1. HfSnGeSiO8 (C2, monoclinic): PBE0@PBE calculated band gap Eg 5.30 eV
2. SiGe3 (P-4m2, tetragonal): PBEsol calculated band gap Eg 0.21 eV
3. baddeleyite-type TiO2(100) surface (P21/c, monoclinic), 4.7 Å thick film: HSEsol calculated band gap Eg 3.87 eV; vs experimental value: bulk TiO2 (anatase, I41/amd): band gap = 3.3 eV (powder, UV-vis diffuse reflectance)
4. ScInO3(11-20) surface (R3c, rhombohedral), 5.4 Å thick film: vdW-DF calculated band gap Eg 2.02 eV